Simulation summary

rhombohedral TaInK4Cl12 (space group R-3m) | HSE06@PBE | calculated smallest direct gap 3.259 eV
tetragonal BST50 (space group P4/mmm), fixed BaSrHf2O6 cell | PBEsol0 | calculated smallest direct gap 3.486 eV [experiment: BaSrTi2O6 (alloy, Pm-3m): smallest direct gap = 3.96 eV (film, optical transmittance)]
hexagonal ordered Si0.5Ge0.5 (space group P6_3mc), [11-20], [1-100] shear strain component = +1.5% | PBE0@PBE | calculated smallest direct gap 1.455 eV
trigonal AlYIn2N4 (space group P3m1), +2.25% (0001) biaxial strain | HSE06@PBE | calculated smallest direct gap 1.528 eV